Computed values

Mg2Hg2S3Se (R3m) | r²SCAN | volume 25.1 Å³ per atom
rhombohedral Cu2TeCl6 (R-3) | HSE06+D3 | theoretical smallest direct gap 2.967 eV
orthorhombic MoPt5 (Cmmm) | PET-OMat-S (machine-learned potential) | shear modulus (Hill average) 83.75 GPa | Young's modulus (Hill average) 225.3 GPa | Poisson's ratio (Hill average) 0.345 | longitudinal speed of sound in a polycrystal 4.310 km/s | transverse speed of sound in a polycrystal 2.096 km/s | elastic Debye temperature 280.9 K
VW (Pm-3m) | r²SCAN | volume 14.4 Å³ per atom
monoclinic Sn2TiSe4S2 (C2/m) | r2SCAN+D3(BJ) | volume 24.1 Å³ per atom
Ta5Ru (Cmmm), +4.5% uniaxial strain along [100] | r²SCAN | longest distance from Ru to its first shell of neighbours 2.906 Å | mean transverse strain -1.283 %
orthorhombic ScNbMoGa (Cmm2) | r²SCAN | density of states within about 0.4 eV of the Fermi level 0.657 states/eV per atom | highest zone-centre vibration of the computed cell 270.9 cm⁻¹
cubic ScPdCuSn (F-43m) | LDA | volume 16.1 Å³ per atom
KS8 (I4/mmm) | r²SCAN | lowest optical phonon at the zone centre (negative if imaginary) -243.2 cm⁻¹
InGeTe2 (R-3m), +1.5% biaxial strain in the (0001) plane | PET-OMAD-S (machine-learned potential) | volume 27.7 Å³ per atom
hexagonal gallium(II) sulfide | PET-MAD-S 1.6+D3(BJ) (machine-learned potential) | volume 21.2 Å³ per atom [lab value: volume 21.57 Å³/atom (diffraction)]
monoclinic Cs2PbI4 (C2/m) | PBEsol | lowest optical phonon at the zone centre (negative if imaginary) 31.35 cm⁻¹ | mean electronic relative permittivity 4.459 | long-wavelength refractive index (mean over directions) 2.112
orthorhombic LaYMn2Os2P4 (C222) | HSE03 | lowest optical phonon at the zone centre (negative if imaginary) 91.36 cm⁻¹
tetragonal Ba2Cu2ZnO2Se2 (I4/mmm) | r²SCAN | lowest optical phonon at the zone centre (negative if imaginary) 28.44 cm⁻¹
tetragonal Ba2CrO4 (I4/mmm), fixed Ba2MoO4 cell | r²SCAN | density of states within about 0.2 eV of the Fermi level 0.532 states/eV per atom | spin polarisation near the Fermi level 100 % | largest spin moment on one atom 1.863 μB
Ti3Mo2Co (P4/mmm) | mBEEF | net moment 0.02 μB per atom
In2SnPb (I-4m2), -1% uniaxial strain along [010] | SOGGA (remark: doubtful) | mean Fermi velocity 9.863 10⁵ m/s
rhombohedral Al2B3N5 (R3m), pressurized to 10 GPa | HSE06 | theoretical smallest direct gap 5.121 eV
trigonal HgAlSI (P3m1) | r²SCAN | hole mass (harmonic mean over directions) 0.592 m_e
orthorhombic FeIn (Cmmm) | HISS | theoretical band gap 0.00 eV
cubic BNbO4 (F-43m), +2% biaxial strain parallel to (001) | HSE06 | theoretical band gap 5.87 eV
trigonal HfPtSSe3 (P3m1), pressurized to 1.5 GPa | rVV10 | lowest optical phonon at the zone centre (negative if imaginary) 29.13 cm⁻¹
hexagonal Na2LiSb (P63/mmc) | PET-MAD-S 1.6+D3(BJ) (machine-learned potential) | volume 24.8 Å³ per atom
NSe2O (P-1) | M08-SO | theoretical band gap 4.00 eV
cubic NiAl7 (Fm-3m) | PBEsol | volume 14.9 Å³ per atom
hexagonal ZrAuGa (P63mc) | LDA | volume 17.8 Å³ per atom
orthorhombic AgBiSeF2 (Cmcm) | r²SCAN | hole mass (harmonic mean over directions) 0.508 m_e | highest zone-centre vibration of the computed cell 372.2 cm⁻¹
L12 CrNi3 (Pm-3m), +1% uniaxial strain along [001] | MEAM (force field) | volume 11.1 Å³ per atom
BiFeB2O6 (R-3) | PBEsol (remark: not the ground state) | energy of formation -1.85 eV per atom
orthorhombic V6Pd2CuAu (Amm2) | PBEsol (remark: doubtful: it relaxed to a cell whose proportions differ from the given one's by over 8%) | bulk modulus 198 GPa
Sc2GaAl3P6 (P31m) | r2SCAN+D3(BJ)-ATM | mean electron mass 1.36 electron masses
tetragonal Na2KPS4 (I-42m) | LDA | energy of formation -1.04 eV per atom